Simulation summary

crystal & space group & system & method & calculated bandgap [eV] & experimental value \\
\hline
La6FeCoSn2 & I4mm & -1% uniaxial strain along [100] & r2SCAN meta-GGA & 0.00 & - \\
GeSb2S4 & R3m, #160 & - & rev-vdW-DF2 & 0.18 & - \\
MgSc5Ni3Au3 & Imm2 & on the lattice of MgSc5Cu3Ni3 & HSE06 hybrid DFT & 0.00 & - \\
Hf4Se5S3 & Pm, #6 & Pm order with 46% unlike pairs & RS-DDH & 1.15 & - \\
Si5Ge6C & P3m1 & +1.5% uniaxial strain along [0001], other dimensions held & HSE06 hybrid DFT & 0.00 & - \\
VRb2Br2I4 & I4/mmm, #139 & - & PBEsol+DMFT & 0.00 & - \\
NiAs-type BaO & - & - & DD-PBE0 & 4.28 & BaO (Fm-3m): band gap = 3.95 eV \\
AlGeTe3 & P-31m, #162 & - & B3PW91 & 2.07 & - \\
Zn2MgCd3Se5Te & Cm, #8 & +2.25% shear strain between [100] and [010] & r2SCAN meta-GGA & 1.41 & - \\
Cr4TaTi & F-43m, #216 & - & r2SCAN meta-GGA & 0.00 & - \\
CrCu3Al2 & Cmmm & - & GGA-PBEsol & 0.00 & - \\
51R-SiC & - & - & GGA-PBEsol & 1.87 & SiC (hexagonal, P63mc): band gap = 2.86 eV (single crystal) \\
In2K3Br5 & I4/mmm, #139 & - & HSE06 hybrid DFT & 2.41 & - \\
corundum-type Ta2Mg4O9 & - & - & r2SCAN meta-GGA & 4.80 & - \\
CS2 & Pa-3 & +0.8% biaxial strain in the (001) plane & SOGGA11-X & 6.10 & - \\
CoTa4W5 & P4/mmm, #123 & - & r2SCAN meta-GGA & 0.00 & - \\